DFT results

1T-CrTe<sub>2</sub>; PBE+U; longitudinal elastic wave velocity: 2.63 km s⁻¹; S-wave velocity V<sub>S</sub>: 0.981 km s⁻¹; Debye temperature (Θ<sub>D</sub>): 105 K
wurtzite AlN (P63mc); r2SCAN0; isotropic modulus of rigidity: 139 GPa; Young's modulus (isotropic average): 345 GPa; aggregate Poisson's ratio: 0.241; c<sub>11</sub>: 429 GPa; c<sub>12</sub>: 147 GPa; c<sub>13</sub>: 113 GPa; vs experimental value: shear modulus = 131 GPa, Young's modulus = 345 GPa (298 K), Poisson's ratio = 0.234 (polycrystal, ultrasonic), C11 = 410 GPa (wurtzite, 300 K), C12 = 140 GPa (wurtzite, 300 K), C13 = 99 GPa